With PET-OMAD-S+D3(BJ) (machine-learned potential), we obtain for indium gallium nitride (InGa6N7) (R3m) (-1.5% uniaxial strain parallel to [1-100]) an energy relative to the unstrained cell of 1.934 meV/atom and a uniaxial stress, positive in tension of -3.524 GPa.
Calculations on intermetallic Fe6IrAl (R-3m) with PBEsol yield a bulk modulus of 201 GPa.
With LDA, we obtain for a nanosheet of ordered W0.5Mo0.5O3 (biaxially strained in plane by -0.8%) (remark: doubtful) an ionization energy of 8.24 eV.
With HSEsol, we obtain for SrCF (C2/m) (-1.5% biaxial strain in the (001) plane) a calculated smallest direct gap of 5.154 eV.
With MACE-MPA-0 (machine-learned potential), we obtain for Mg2Cd2ZnSe5 (R3m) (remark: without LO-TO splitting) a top optical phonon of 269 cm-1.
With PBEsol, we obtain for chromium boride (CrB2) (R-3m) (ε_biax = -2.4% in the (10-10) plane) a density of states within about 0.2 eV of the Fermi level of 0.389 states/eV per atom, an energy relative to the unstrained cell of 21.11 meV/atom and a mean in-plane stress, positive in tension of -19.12 GPa.
Calculations on samarium nickel oxide (SmNiO3) (Pm-3m) (P4/mmm starting geometry) with PBEsol yield a density of 8.231 g/cm³, a mean distance to the nearest neighbour of 2.019 Å and a shortest distance from Ni to another atom of 1.865 Å.
With HSE06+D3(BJ), we obtain for LaHBrI (P-3m1) a calculated band gap of 4.20 eV.
Calculations on Z phase (TaCrN) with PET-OMat-S (machine-learned potential) yield a lowest optical phonon at the zone centre (negative if imaginary) of 102.6 cm⁻¹.
Calculations on MnFe2PtNi4 (P4/mmm) with MACE-MPA-0 (machine-learned potential) (remark: without LO-TO splitting) yield a top optical phonon of 257 cm-1.
With PBEsol, we obtain for Rh4Cu6NiRu (P-1) an energy of formation of 0.09 eV/atom.
Calculations on NiAgCu5 (R3m) with EAM (force field) (remark: without LO-TO splitting) yield a top optical phonon of 267 cm-1.
Calculations on Rb2LaSbTe3S (Pm) with GW (G0W0@r2SCAN) yield a calculated band gap of 2.19 eV.
Calculations on ordered GaSe0.75S0.25 (P63mc) (at 6 GPa) with r2SCAN+D3(BJ) yield a volume of 21.0 Å³/atom.
Experiment gives unstrained Bi2O2Se (I4/mmm) a volume of 18.49 Å³/atom (diffraction). With PET-MAD-S 1.6 (machine-learned potential), we obtain for Bi2O2Se (I4/mmm) (-1.5% uniaxial strain parallel to [100]) a volume of 18.4 Å³/atom.
With HSE06, we obtain for cubic double perovskite ScPb2TaO6 (at 12 GPa) a mean electron mass of 0.27 m_e.